At the r²SCAN+D3 level, dolerophanite (copper(II) oxysulfate) shows a theoretical direct band gap of 1.12 eV. At the DFT (r2SCAN) level, Ta3N5 (Cmcm) (remark: the highest polar mode's) shows a TO phonon frequency at Γ of 859 1/cm. At the PET-OMATPES (a learned potential that was trained on r²SCAN), at its own relaxed structure and not DFT's level, rutile ruthenium oxide shows an average volume per atom of 10.4 Å³/atom. Experiment gives it a volume of 10.45 Å³/atom (diffraction). At the AM05 level, caesium thiocyanate (CsSCN) (No. 62) shows a theoretical direct band gap of 4.44 eV.